Calculations on Ca2HfTiO6 [I4/m] (at 6 GPa) with MN15-L yield a calculated band gap of 4.04 eV. With BEEF-vdW, we obtain for rhombohedral KBiSn$_{2}$O$_{6}$ [R3, no. 146] a calculated band gap of 1.66 eV. Calculations on trigonal Mn$_{3}$STe$_{2}$ [P3m1, no. 156] (in the unit cell of Zn$_{3}$STe$_{2}$) with HSE06 hybrid DFT (remark: doubtful) yield a calculated band gap of 0.36 eV. Calculations on cubic Sr$_{2}$ZrTaO$_{6}$ [Fm$\bar{3}$m, no. 225] (ε_[110] = -1%, uniaxial) with HSE06 hybrid DFT yield a calculated band gap of 0.00 eV. With SCAN+rVV10, we obtain for fergusonite LuNbO4 [C2/c] a calculated band gap of 3.97 eV. With AM05, we obtain for ε-TiO (+1.5% (0001) biaxial strain) a calculated band gap of 0.00 eV. Calculations on rhombohedral CoCr$_{2}$TiSe$_{6}$ [R3, no. 146] with r2SCAN meta-GGA yield a calculated band gap of 0.21 eV. With r2SCAN+rVV10, we obtain for orthorhombic CrTi$_{2}$HfN$_{4}$ [Cmmm, no. 65] (ε_[010] = +1%, uniaxial) a calculated band gap of 0.00 eV. Calculations on Hg3SnSe3Te [Amm2] with HSE06 hybrid DFT yield a calculated band gap of 0.00 eV. Calculations on CsPbBr3 [R-3c] with r2SCAN meta-GGA yield a calculated band gap of 2.30 eV. With HSEsol, we obtain for laitakarite (Bi$_{4}$Se$_{3}$) (under uniaxial strain of +2.4% in the [0001] direction, other dimensions fixed) a calculated band gap of 0.00 eV. Calculations on monoclinic ordered BiSn$_{0.5}$Ge$_{0.5}$SbTe$_{4}$ [Pm, no. 6] with HSE06 hybrid DFT yield a calculated band gap of 0.72 eV. With r2SCAN+rVV10, we obtain for Ti2VNi3 [R-3m] (on the lattice of Zr2VNi3) a calculated band gap of 0.00 eV. With GW (G0W0 from r2SCAN), we obtain for orthorhombic Pb$_{2}$ZnS$_{2}$Se [Cmc2$_{1}$, no. 36] (-1% (001) biaxial strain) a calculated band gap of 1.48 eV. Calculations on orthorhombic ordered Si$_{0.5}$Ge$_{0.4}$Sn$_{0.1}$ [Imm2, no. 44] with SCAN+rVV10 yield a calculated band gap of 0.22 eV. Calculations on FeUS3 [Cmcm] (under uniaxial strain of +2.4% in the [001] direction, other dimensions fixed) with HSE06 hybrid DFT (remark: doubtful: the cell isn't fully relaxed) yield a calculated band gap of 1.64 eV. Calculations on trigonal ScAuP$_{2}$Se$_{6}$ [P$\bar{3}$1c, no. 163] with HSE06+D3(BJ) yield a calculated band gap of 1.99 eV. With r2SCAN meta-GGA, we obtain for monoclinic CrTi$_{2}$NbN$_{4}$ [Cm, no. 8] (all spins aligned parallel) a calculated band gap of 0.00 eV. Calculations on trigonal Y$_{2}$Pt$_{4}$In$_{3}$ [P$\bar{3}$m1, no. 164] with HSE12 yield a calculated band gap of 0.00 eV. Calculations on orthorhombic SrPb$_{2}$Te$_{3}$ [Immm, no. 71] with GW (G0W0 from HSE06) yield a calculated band gap of 1.67 eV. Calculations on hexagonal Co$_{2}$Al$_{5}$ [P6$_{3}$/mmc, no. 194] (+1.6% (11$\bar{2}$0) biaxial strain) with r2SCAN meta-GGA yield a calculated band gap of 0.00 eV. Calculations on monoclinic C$_{8}$H$_{7}$SbS$_{2}$ [P2$_{1}$, no. 4] with HSE06+D3 yield a calculated band gap of 1.64 eV. With HISS+SOC, we obtain for monoclinic C$_{4}$H$_{4}$N$_{6}$S$_{5}$ [P2$_{1}$/c, no. 14] a calculated band gap of 2.20 eV. With HSE06 hybrid DFT, we obtain for tetragonal Li$_{8}$Ge [I4/mmm, no. 139] a calculated band gap of 0.00 eV. With MS0, we obtain for Rb2LiCrI6 [P-3m1] (-0.75% biaxial strain in the (0001) plane) a calculated band gap of 1.72 eV. Calculations on monoclinic Rb$_{2}$AsSiH [P2$_{1}$/m, no. 11] with HSE12 yield a calculated band gap of 1.34 eV. Calculations on Al2PbZrO6 [R3] (R3 order with 100% unlike pairs) with r2SCAN+rVV10 yield a calculated band gap of 3.46 eV. With HSE06 hybrid DFT, we obtain for cubic NaSrHgBi [F$\bar{4}$3m, no. 216] (-1.5% (001) biaxial strain) a calculated band gap of 0.60 eV. With PBEsol+SOC, we obtain for tetragonal CaCrRh$_{2}$ [P4/mmm, no. 123] (at 9 gigapascals) a calculated band gap of 0.00 eV. Calculations on trigonal ordered GaTe$_{0.5}$Se$_{0.5}$ [P$\bar{3}$m1, no. 164] (at 4 gigapascals) with HSE06+D3 yield a calculated band gap of 0.92 eV. When GaTe0.5Se0.5 (alloy, monoclinic, C2/m) is measured, the band gap is 1.8 eV (nanostructure, photoluminescence). Calculations on trigonal Na$_{2}$LiRhH$_{6}$ [P$\bar{3}$m1, no. 164] with MN15-L yield a calculated band gap of 3.04 eV. With M05-2X, we obtain for Al4Se4TeS [Pmm2] (+1.5% biaxial strain in the (100) plane) a calculated band gap of 5.55 eV.